DFT results

## Ti₂BN (P-3m1)
DFT-r2SCAN results
remark: the magnetic order is undecided
largest local moment: 0.17 Bohr magnetons
μ_0M: 0.09 T
absolute spin polarisation at the Fermi level: 28 %
energy of the lowest non-ferromagnetic order relative to the ferromagnetic state: 1 meV per magnetic atom

## Ce₂Mo₃O₁₂ (C2/c)
DFT-r2SCAN results
remark: the magnetic order is undecided
largest local moment: 0.94 Bohr magnetons
μ_0M: 0.09 T
energy of the lowest non-ferromagnetic order relative to the ferromagnetic state: 0.0 meV per magnetic atom

## Fe₇Si₃O₁₀(OH)₈ (P1)
r²SCAN+U+rVV10 results
remark: the magnetic order is undecided
largest local moment: 4.01 Bohr magnetons
μ_0M: 0.64 T
energy of the lowest non-ferromagnetic order relative to the ferromagnetic state: -26 meV per magnetic atom

## SrCaCrF₇ (Pnma)
r²SCAN+U results
remark: the magnetic order is undecided
largest local moment: 2.38 Bohr magnetons
μ_0M: 0.25 T
energy of the lowest non-ferromagnetic order relative to the ferromagnetic state: 0.0 meV per magnetic atom

## Ta₃Mo₁₈Tc₄S₄₇ (P3)
r²SCAN+rVV10 results
remark: the magnetic order is undecided
largest local moment: 2.74 Bohr magnetons
μ_0M: 0.03 T
energy of the lowest non-ferromagnetic order relative to the ferromagnetic state: 0.0 meV per magnetic atom

## Sn₂Ir₃O₁₀ (Cmmm)
DFT-r2SCAN results
remark: the magnetic order is undecided
largest local moment: 0.17 Bohr magnetons
μ_0M: 0.00 T
absolute spin polarisation at the Fermi level: 0.00 %
energy of the lowest non-ferromagnetic order relative to the ferromagnetic state: -1 meV per magnetic atom

## L21 Co₂FeGa
DFT-r2SCAN results
largest local moment: 2.95 Bohr magnetons
μ_0M: 1.32 T
absolute spin polarisation at the Fermi level: 6 %
experiment: saturation moment per atom 1.292 μB

## GdSnI₈O₂₃F (P1)
r²SCAN+rVV10 results
remark: the magnetic order is undecided
largest local moment: 6.83 Bohr magnetons
μ_0M: 0.15 T
energy of the lowest non-ferromagnetic order relative to the ferromagnetic state: 0.0 meV per magnetic atom

## Fe₃Zn (Fm-3m)
DFT-r2SCAN results
largest local moment: 2.89 Bohr magnetons
μ_0M: 1.90 T
absolute spin polarisation at the Fermi level: 18 %
energy of the lowest non-ferromagnetic order relative to the ferromagnetic state: 124 meV per magnetic atom

## Fe2NiRhAs8 (P-1)
DFT-r2SCAN results
largest local moment: 1.25 Bohr magnetons
μ_0M: 0.00 T
absolute spin polarisation at the Fermi level: 0.00 %
energy of the lowest non-ferromagnetic order relative to the ferromagnetic state: -25 meV per magnetic atom

## Mn₂Ti₂F₁₅ (P2₁)
r²SCAN+U+rVV10 results
remark: the magnetic order is undecided
largest local moment: 3.26 Bohr magnetons
μ_0M: 0.32 T
energy of the lowest non-ferromagnetic order relative to the ferromagnetic state: 0.0 meV per magnetic atom

## CuCrTi₂S₆ (P312)
DFT-r2SCAN results
largest local moment: 2.65 Bohr magnetons
μ_0M: 0.00 T
energy of the lowest non-ferromagnetic order relative to the ferromagnetic state: -4.1 meV per magnetic atom

## Mg₄MnRh₆P₆ (Im-3m)
DFT-PBEsol results
largest local moment: 0.85 Bohr magnetons
μ_0M: 0.03 T
absolute spin polarisation at the Fermi level: 32 %
energy of the lowest non-ferromagnetic order relative to the ferromagnetic state: 7 meV per magnetic atom

## PbCoMnF6 (P312)
DFT-HSE06 results
remark: the magnetic order is undecided
largest local moment: 4.28 Bohr magnetons
μ_0M: 0.00 T
energy of the lowest non-ferromagnetic order relative to the ferromagnetic state: 0.0 meV per magnetic atom

## Ir₂TaO₆ (P4₂/mnm)
DFT-r2SCAN results
largest local moment: 0.22 Bohr magnetons
μ_0M: 0.11 T
absolute spin polarisation at the Fermi level: 6 %
energy of the lowest non-ferromagnetic order relative to the ferromagnetic state: 13 meV per magnetic atom

## Fe4Pd5B (P1)
DFT-r2SCAN results
largest local moment: 3.32 Bohr magnetons
μ_0M: 1.14 T
absolute spin polarisation at the Fermi level: 46 %
energy of the lowest non-ferromagnetic order relative to the ferromagnetic state: 23 meV per magnetic atom

## ScZrTe₂ (P-3m1)
DFT-r2SCAN results
remark: the magnetic order is undecided
largest local moment: 0.20 Bohr magnetons
μ_0M: 0.00 T
absolute spin polarisation at the Fermi level: 0.00 %
energy of the lowest non-ferromagnetic order relative to the ferromagnetic state: -1 meV per magnetic atom

## CuB₂₄N₂₄ (P-31m)
r²SCAN+D4 results
remark: the magnetic order is undecided
largest local moment: 0.08 Bohr magnetons
μ_0M: 0.03 T

## MnCo₅Pt₄ (C2/m)
DFT-r2SCAN results
largest local moment: 3.84 Bohr magnetons
μ_0M: 1.35 T
absolute spin polarisation at the Fermi level: 55 %
energy of the lowest non-ferromagnetic order relative to the ferromagnetic state: 20 meV per magnetic atom

## La₃O (R-3c)
DFT-r2SCAN results
largest local moment: 0.12 Bohr magnetons
μ_0M: 0.00 T
absolute spin polarisation at the Fermi level: 0.00 %

## LiBa₂IrO₆ (Fm-3m)
DFT-r2SCAN results
largest local moment: 0.69 Bohr magnetons
μ_0M: 0.00 T
energy of the lowest non-ferromagnetic order relative to the ferromagnetic state: -22 meV per magnetic atom

## CoPd₂Pt₂ (R-3m)
DFT-r2SCAN results
largest local moment: 2.23 Bohr magnetons
μ_0M: 0.57 T
absolute spin polarisation at the Fermi level: 57 %
energy of the lowest non-ferromagnetic order relative to the ferromagnetic state: 20 meV per magnetic atom

## Ti3CoNi2Ga3 (P-6)
DFT-r2SCAN results
largest local moment: 0.89 Bohr magnetons
μ_0M: 0.02 T
absolute spin polarisation at the Fermi level: 11 %
energy of the lowest non-ferromagnetic order relative to the ferromagnetic state: 5 meV per magnetic atom

## NbPt₂Zn (I4/mmm)
DFT-r2SCAN results
remark: the magnetic order is undecided
largest local moment: 0.37 Bohr magnetons
μ_0M: 0.14 T
absolute spin polarisation at the Fermi level: 5 %
energy of the lowest non-ferromagnetic order relative to the ferromagnetic state: 3 meV per magnetic atom

## NiMnF₈ (Imm2)
r²SCAN+rVV10 results
largest local moment: 2.25 Bohr magnetons
μ_0M: 0.00 T
energy of the lowest non-ferromagnetic order relative to the ferromagnetic state: -1.2 meV per magnetic atom

## Ba2RhH2 (I4/mmm)
r²SCAN+rVV10 results
remark: the magnetic order is undecided
largest local moment: 0.04 Bohr magnetons
μ_0M: 0.07 T
absolute spin polarisation at the Fermi level: 17 %

## L10 NiPd (P4/mmm)
DFT-r2SCAN results
largest local moment: 0.96 Bohr magnetons
μ_0M: 0.55 T
absolute spin polarisation at the Fermi level: 80 %
energy of the lowest non-ferromagnetic order relative to the ferromagnetic state: 59 meV per magnetic atom

## Sc2MgC (R-3m)
DFT-r2SCAN results
remark: the magnetic order is undecided
largest local moment: 0.46 Bohr magnetons
μ_0M: 0.05 T
absolute spin polarisation at the Fermi level: 2 %
energy of the lowest non-ferromagnetic order relative to the ferromagnetic state: 0.0 meV per magnetic atom

## SrGd₁₁Cu₃ZrO₂₄ (P1)
DFT-HSE06 results
remark: the magnetic order is undecided
largest local moment: 6.87 Bohr magnetons
μ_0M: 0.15 T
energy of the lowest non-ferromagnetic order relative to the ferromagnetic state: -1.8 meV per magnetic atom

## NiTiO₃ (Imm2)
DFT-r2SCAN results
largest local moment: 1.59 Bohr magnetons
μ_0M: 0.00 T
energy of the lowest non-ferromagnetic order relative to the ferromagnetic state: -30 meV per magnetic atom
experiment: NiTiO3 (R-3): ordered moment 2.25 μB (powder, for Ni, neutron diffraction), saturation moment per atom 0.446 μB (in a saturating field, 1.5 K, pulsed-field magnetisation)

## CsSc₆Se₈ (P2/m)
DFT-r2SCAN results
remark: the magnetic order is undecided
largest local moment: 0.12 Bohr magnetons
μ_0M: 0.01 T
absolute spin polarisation at the Fermi level: 45 %

## Eu₂BeSi₃ (P6₃/mmc)
DFT-r2SCAN results
largest local moment: 6.72 Bohr magnetons
μ_0M: 0.00 T
absolute spin polarisation at the Fermi level: 0.00 %
energy of the lowest non-ferromagnetic order relative to the ferromagnetic state: -11 meV per magnetic atom